Calculated properties

Cd$_5$SeTe$_4$ (I-4m2) by HISS -> calculated band gap 1.75 eV; vs experimental value: Cd5SeTe4 (alloy, F-43m): band gap = 1.43 eV (photoluminescence)
PdPt$_2$Sb$_2$ (R-3m), -2% strain applied along the [1-100] axis by PET-OMat-S (machine-learned potential) -> volume 20.4 Å³/atom
rutile SnO$_2$ (P4$_2$/mnm), +3.6% [001] uniaxial strain, lateral dimensions fixed by DFT (PBEsol) -> energy relative to the unstrained cell 17.97 meV/atom, uniaxial stress, positive in tension 12.79 GPa
In$_2$Al$_2$P$_3$As (Cmm2) by GFN1-xTB (tight binding) -> volume 23.7 Å³/atom